BaTi(AsO4)2 [C2/m] by GW (G₀W₀@r2SCAN) -> calculated minimum direct band gap 5.25 eV, Z factor at the valence band edge 0.75, Z factor at the conduction band edge 0.75, calculated band gap in the presence of spin-orbit coupling 5.17 eV, calculated direct band gap with SOC 5.25 eV
Ca6P2NCl3 [C2/m] by DFT (r2SCAN) -> shortest Ca–N bond length 2.49 Å, shortest Ca–P bond length 2.79 Å, shortest Ca–Cl bond length 2.93 Å
C19H13N [C2/c] by r2SCAN+rVV10 -> enthalpy of formation 0.03 eV per atom
MgAu2Ga3 [Immm] by DFT (r2SCAN) -> enthalpy of formation -0.29 eV per atom
La2GaAs [Cmcm] by r2SCAN+rVV10 -> optical absorption per unit volume of a small spherical particle in water between 400 and 700 nm 14 μm²/μm³, optical absorption per unit volume of a small spherical particle in water between 700 and 1350 nm 5.9 μm²/μm³
BaAgAs [P-6m2] by r2SCAN+rVV10 -> real part of the dielectric function at 633 nm 20, imaginary part of the dielectric constant at a wavelength of 633 nm 9.4
CsCu2I2Br [P2_1/m] by r2SCAN+rVV10 -> enthalpy of formation -0.78 eV per atom
BiInO2 [P6_3/mmc] by DFT (r2SCAN) -> elastic stiffness constant C11 199 GPa, elastic stiffness constant C12 90.5 GPa, elastic stiffness constant C13 66.0 GPa, elastic stiffness constant C33 299 GPa, elastic stiffness constant C44 19.6 GPa
Sc2Pt2Al [C2/c] by DFT (r2SCAN) -> L* value 75, CIE a* 3, colour coordinate b* 6, chroma in the CIE L*a*b* colour space 7
NaGdTe4 [P4/nbm] by r2SCAN+rVV10 -> unsigned on-site spin magnetic moment (Gd, w/ SOC) 7.04 Bohr magnetons
CuSeO4 [Pnma] by DFT (r2SCAN) -> total magnetic moment per atom 0.00 Bohr magnetons per atom
barium magnesium carbonate (BaMg(CO3)2) [R-3] by DFT (r2SCAN) -> bulk modulus B 77 GPa [experimental value: BaMg(CO3)2 (R-3c): bulk modulus 66.2 GPa (single crystal, single-crystal X-ray diffraction in a diamond-anvil cell)]